DFT results

| crystal | space group | case | method | remark | result | expt. |
|---|---|---|---|---|---|---|
| PbO | - | 2D sheet, in-plane strain: -0.5%, biaxial | hybrid DFT (HSE06) | - | calculated band-gap energy 3.44 eV | - |
| GaSbP<sub>2</sub> | No. 115 | in the unit cell of GaAlP<sub>2</sub> | PBE+D3(BJ) | - | lowest zone-center optical phonon frequency (negative if imaginary) -155.2 1/cm | - |
| c-Si | - | - | DFT-PBE | - | polycrystalline shear modulus in the Voigt-Reuss-Hill approximation 62.31 GPa; polycrystalline Young's modulus (Hill) 151.5 GPa; c<sub>11</sub> 152.8 GPa; c<sub>12</sub> 56.72 GPa; c<sub>44</sub> 74.14 GPa | shear modulus 66.2 GPa, Young's modulus 162 GPa, C11 165.7 GPa (diamond cubic, single crystal, 300 K, picosecond acoustics phonon imaging), C12 63.9 GPa (diamond cubic, single crystal, 300 K, picosecond acoustics phonon imaging), C44 79.6 GPa (cubic, single crystal, 298 K) |
| Al<sub>2</sub>InGaTeSe<sub>3</sub> | - | 2D sheet | DFT (LDA) | - | calculated band-gap energy 1.80 eV | - |
| rock-salt InAs | No. 225 | - | DFT (r2SCAN) | - | bulk modulus K 72 GPa | bulk modulus 40.6 GPa (6-coordinate, high-pressure phase) |
| ZnS | No. 181 | - | HSE06@PBE | - | calculated band-gap energy 2.83 eV | ZnS (phase not stated): band gap 3.8 eV (direct) |
| Sn<sub>2</sub>ZnO<sub>3</sub> | No. 12 | - | HSE06@PBE | - | calculated E<sub>g</sub>^dir 2.369 eV | - |
| MgZnSi<sub>2</sub>O<sub>6</sub> | No. 15 | under +0.75% shear between [100] and [010] | DFT-PBEsol | doubtful | directionally averaged hole effective mass (harmonic mean) 4.804 mₑ | - |